DFT results

r2SCAN+rVV10 gives WPtS4 (P2/m) (at 1 GPa) a mean atomic volume of 19 Å3/atom.

DFT-LDA predicts that CdMgSSe (R3m) has a mean atomic volume of 25 Å3/atom.

SevenNet-0 (machine-learned potential) gives IrCu2Ti (F-43m) a mean atomic volume of 14 Å3/atom.

PET-OMAD-S+D3(BJ) (machine-learned potential) gives willemite-II Si3N4 (I-43d) (-1.5% biaxial strain in the (110) plane) a mean atomic volume of 9 Å3/atom. Experiment gives unstrained Si3N4 (P63/m) a volume of 10.39 Å³/atom (150 K, diffraction).